At the linear response in r2SCAN level, LuMoC2 (space group P6_3/mmc) shows an electron-phonon coupling strength of 1.15.

At the r2SCAN+rVV10 level, Tl2Hg2ZnS4 (space group Pbcn) shows a bulk modulus B0 of 29 GPa.

According to r²SCAN, Be5PdTe6 (space group P4_2/mmc) has a mass per unit volume of 5.44 g/cc, a ΔE vs. competing phases of 23 meV/atom and an E_coh per atom of 3.49 eV/atom.

At the r²SCAN level, GaGe2Si4As (space group R3m) (temperature: 300) shows a c-axis lattice thermal conductivity at 300 K from the Boltzmann transport equation with r2SCAN of 42.80 W/m·K.

According to TASK, stannite Cu2CdSnS4 (space group I-42m) has a TASK-calculated energy separation between the lowest direct gap and the fundamental gap of 0.00 eV.

According to r²SCAN, Ca2SnO4 (space group Pmc2_1) has a volume per atom of 12.9 Å^3/atom. In experiments on Ca2SnO4 (Pbam), the volume is 13.02 Å³/atom (diffraction).

At the r²SCAN level, ZrPd5Si (space group P4/mmm) shows an rms Fermi velocity of 4.64 10⁵ m/s, an a-axis plasma frequency of 3.01 eV, a Drude plasma frequency for E ∥ b of 3.01 eV and a plasma frequency for light polarized along c of 2.76 eV.

According to r²SCAN, Ti2Fe4GaAs (space group P4/mmm) has a bulk modulus B0 of 226 GPa.

According to HSE, pyrochlore Pb2Ta2O7 (space group Fd-3m) has a ΔHf of -2.27 eV/atom.

According to Boltzmann equation in r2SCAN+rVV10, Ru2TaIn (space group Fm-3m) (temperature: 300) (remark: without scattering by electrons) has a direction-averaged lattice thermal conductivity κL at 300 K from dispersion-corrected r2SCAN of 23.9 W/m·K, a lowest principal lattice thermal conductivity at 300 K from the phonon Boltzmann equation with r2SCAN force constants of 23.94 W/m·K and a r2SCAN Boltzmann-transport lattice thermal conductivity anisotropy (highest/lowest direction) at 300 K of 1.00.

At the r²SCAN level, Co6Al5Ge (space group Cmmm) shows a net magnetization of 0.00 Bohr magnetons per atom.

According to r²SCAN, Ca2CrRe2O12 (space group Pba2) has a ΔHf of -2.26 eV/atom.